Calculations on tetragonal NbNO (#109) with r²SCAN yield an average volume per atom of 13 Å3/atom. In experiments on NbNO (P21/c), the volume is 10.65 Å³/atom (diffraction).
With BEEF-vdW, we obtain for rhombohedral Sc2ZnAl3 (#166) a N(E) within ~0.4 eV of E_F of 0.696 states/eV per atom.
With HSE, we obtain for an Ag substitutional on Pd in A15 V3Pd (#223) (1/8 substitution) (remark: doubtful: it includes the strain energy of another functional's geometry) a substitution energy of 2.1 eV.
With r²SCAN, we obtain for WO3 (P4/nmm) a unit-cell parameter a of 5.301 Å and a lattice constant c of 3.969 Å. As measured, WO3 (P4/nmm) has a = 5.303, c = 3.935 Å (diffraction).
Calculations on the rhombohedral RbAlSbH (11-20) surface (#160) (4.4 Å thick layer) with r²SCAN yield an electron affinity χ of 1.8 eV.
With MACE-MPA-0 (machine-learned potential), we obtain for Br substituting for Se in CuGa2AsSe2 (I-4m2) (1 in 10) a substitution energy of 0.2 eV.
Calculations on Ga3AlSe4 (P63mc) with HSE06+D3(BJ) yield a theoretical largest spacing between adjacent energy levels near the Fermi level of 1.827 eV and a theoretical electronic gap between occupied and empty levels of 1.827 eV.
Calculations on a neutral Ni vacancy (next to 10 Ni and 2 Sb) in Ni8Sb (I4/mmm) (27-atom cell, Ni-rich) with HSE (remark: doubtful: it includes the strain energy of another functional's geometry) yield an E_form of 0.6 eV.
Calculations on neutral Sr on the Ba site in rhombohedral BaSr2Cu (#160) (cell size N_atoms = 28) with r²SCAN yield a N(E) within ~0.4 eV of E_F of 1.012 states/eV per atom.
Calculations on the tetragonal Al2BP2As (1 0 0) surface (#119) (9.1 Å thick layer) with r²SCAN+D4+SOC yield a surface energy per unit area of 1.0 J/m².
Calculations on the monoclinic Rh2AsBi (0 1 0) surface (#14) (9.8 Å thick layer) with GGA-PBEsol yield a WF of 4.5 eV.
Calculations on the (10-10) surface of MgLaPd2Ge2 (P-3m1) (3.7 Å film) with r²SCAN+SOC yield a WF of 4.1 eV.